Compound & Space group & Theory & Bulk modulus K [GPa] & experiment \\
\hline
cubic perovskite potassium trifluoronickelate & - & optB88-vdW & 83 & bulk modulus 85.1 GPa (adiabatic) \\
dreyerite (bismuth vanadium tetraoxide) & - & PBE+D3 & 117 & BiVO4 (C2/c): bulk modulus 150 GPa \\
tetraberyllium boride (Be$_4$B) & P4/nmm, no. 129 & PBE0 & 142 & bulk modulus 132 GPa (ceramic, contains BeO and BeB2 impurities, some porosity) \\
tetragonal barium tungsten oxide & - & revPBE+D3, under hydrostatic pressure & 56 & bulk modulus 57 GPa \\
monazite cerous phosphate & - & HSE06+D3 & 125 & bulk modulus 121 GPa (polycrystal) \\
gallium monoarsenide (GaAs) & - & SCAN & 72 & bulk modulus 75.5 GPa (300 K, adiabatic) \\
dimagnesium silicide (Mg$_2$Si) & Fm$\bar{3}$m, no. 225 & optB86b-vdW & 55 & bulk modulus 55 GPa \\
Th3P4-type trihafnium tetranitride & - & OFR2 & 251 & bulk modulus 227 GPa (cubic (c-Hf3N4)) \\
L12 trinickel silicide & - & r²SCAN+D4 & 248 & - \\
strontianite (strontium carbonate) & - & r²SCAN+D3, Reuss's bound, as under hydrostatic pressure & 64 & bulk modulus 59 GPa (strontianite (aragonite type), single crystal, 298 K, adiabatic, from single-crystal stiffnesses, Brillouin spectroscopy) \\
zirconium dodecaboride (ZrB$_{12}$) & Fm$\bar{3}$m, no. 225 & PET-MAD, Reuss's bound at 300 K, on a structure that the potential relaxed and DFT didn't & 203 & bulk modulus 234 GPa (from elastic constants measured at low temperature) \\
Mg2Pb & Fm-3m & r²SCAN+D3 & 44 & bulk modulus 38.6 GPa \\
half-Heusler niobium iron antimonide & - & PBEsol, Reuss's bound at 300 K, on the crystal relaxed again in that & 178 & - \\
NaCrSi2O6 & C2/c & PBE+D3 & 121 & bulk modulus 134 GPa (with a fitted pressure derivative of 2.0, by high-pressure x-ray diffraction, on a single crystal) \\
zircon-type thulium(III) phosphate & - & PBE+D3 & 154 & bulk modulus 144 GPa (zircon, 300 K, high-pressure XRD) \\
chromium germanium carbide MAX phase & - & HSE06+D3 & 137 & bulk modulus 165 GPa (sound velocities) \\